Calculated properties

At the DFT-r2SCAN level, MgV2P2O10 [C2/m] (uniaxial [010] strain of -1%) shows a largest spin moment on one atom of 1.039 μB, an energy relative to the unstrained cell of 1.209 meV/atom and a uniaxial stress, positive in tension of -2.986 GPa.
According to DFT-HSE06, CrBiSe2 [R-3m] (at the lattice parameters of CrBiS2) has a largest spin moment on one atom of 2.965 μB.
According to rev-vdW-DF2, manganese diselenide [P-3m1] (ferromagnetic alignment) has a largest spin moment on one atom of 2.769 μB, a density of states within about 0.4 eV of the Fermi level of 0.588 states/eV per atom and a spin polarisation near the Fermi level of -25.11 %. When MnSe2 (pyrite, Pa-3) is measured, the ordered moment is 5 μB (for Mn).
At the DFT-r2SCAN level, C14H24N2NiO15P4 [C2/c] (+1% (001) biaxial strain) shows a largest spin moment on one atom of 1.687 μB.
At the DD-r2SCANH level, potassium hexafluoroosmate(V) [R-3] shows a largest spin moment on one atom of 2.478 μB and a median energy of the optical transitions of 16.94 eV.
At the v2-sregTM level, MnCoSn2 [P6/mmm] (ferromagnetic alignment) shows a largest spin moment on one atom of 2.217 μB.
According to DFT-r2SCAN, MgNiSn2O6 [R3] has a largest spin moment on one atom of 1.693 μB.
According to PBEsol+SOC, GdCuF6 [R-3m] (on the lattice of LaCuF6) has a largest spin moment on one atom of 6.769 μB and a largest orbital moment on one atom, in size of 0.088 μB.
At the DFT-HSE06 level, wolframite-type nickel(II) molybdate (ferromagnetic alignment) shows a largest spin moment on one atom of 1.691 μB. In the lab, NiMoO4 (C2/m) shows an ordered moment of 1.62 μB (for Ni, 1.5 K, neutron powder diffraction).
According to DFT-HSE06, Sr2LaRuO6 [P-1] has a largest spin moment on one atom of 2.216 μB and a median energy of the optical transitions of 8.582 eV.
According to LDA+U, ferric bromide [R-3] has a largest spin moment on one atom of 3.883 μB. In experiments on FeBr3 (R-3), the ordered moment is 4.9 μB (single crystal, for Fe, 4.8 K, single-crystal neutron diffraction).
At the LDA+U level, LiMgFeO3 [Imm2] (uniaxial [001] strain of -1.5%) shows a largest spin moment on one atom of 3.979 μB.
At the DFT-HSE06 level, LaFeO3 [R-3c] shows a largest spin moment on one atom of 4.245 μB. Measurements on LaFeO3 (Pnma) find an ordered moment of 4.6 μB (for Fe).
According to DFT-PBEsol, CsGdSe2 [P63/mmc] (at the lattice parameters of CsGdS2) has a largest spin moment on one atom of 6.775 μB.
According to MVS, BaCaRuGaO6 [F-43m] (remark: not the ground state) has a largest spin moment on one atom of 2.045 μB.
At the DFT-r2SCAN level, Ta2VO6 [P42/mnm] (remark: not the ground state) shows a largest spin moment on one atom of 2.446 μB and a median energy of the optical transitions of 2.231 eV.